Calculated properties

Formula & Symmetry & Case & Method & Remark & Result & measured \\
\hline
molybdenum dichloride dioxide & - & substitutional F impurity at the O site (site 2 of 2) in a sheet, 1 in 8 & HSEsol & - & calculated largest energy gap near the Fermi level 1.532 eV; calculated electronic gap between occupied and empty levels 1.532 eV; total spin moment per cell 1 μ_B & - \\
hexagonal Ni$_6$Zn$_2$Ge (10$\bar{1}$0) surface & P$\bar{6}$2m & 17.6 Å film & PET-OMat-S (machine-learned potential) & - & surface energy γ 1.70 J m⁻² & - \\
orthorhombic Hf$_2$TiMoN$_2$ & Amm2 & - & HSE & - & D(E) averaged from about 0.4 eV below to about 0.4 eV above E$_F$ 0.348 states/eV per atom & - \\
trigonal Mg$_3$RuZn$_8$ & P3m1 & substitutional Cu impurity at the Mg site (next to 1 Mg, 3 Ru and 12 Zn), 1 in 9 & WC & - & D(E) averaged from about 0.4 eV below to about 0.4 eV above E$_F$ 0.247 states/eV per atom & - \\
tetragonal MgZnSi$_2$N$_4$ & I$\bar{4}$ & - & PET-OMat-S+D3(BJ) (machine-learned potential) & - & enthalpy of mixing ΔH$_{mix}$ from the I$\bar{4}$2d end members ZnSiN$_2$ and MgSiN$_2$ -4.872 meV/atom & - \\
Pd2In3 & P-3m1 & - & vdW-DF & doubtful & D(E) averaged from about 0.4 eV below to about 0.4 eV above E$_F$ 0.333 states/eV per atom & - \\
B2 PdCu & Pm-3m & - & GGA-PBEsol & - & atomic volume 13.0 Å3/atom & volume 13.34 Å³/atom (diffraction) \\
rhombohedral VP$_2$S$_6$ & R3 & - & sX-LDA & - & net magnetic moment μ 0.11 μ_B/atom & - \\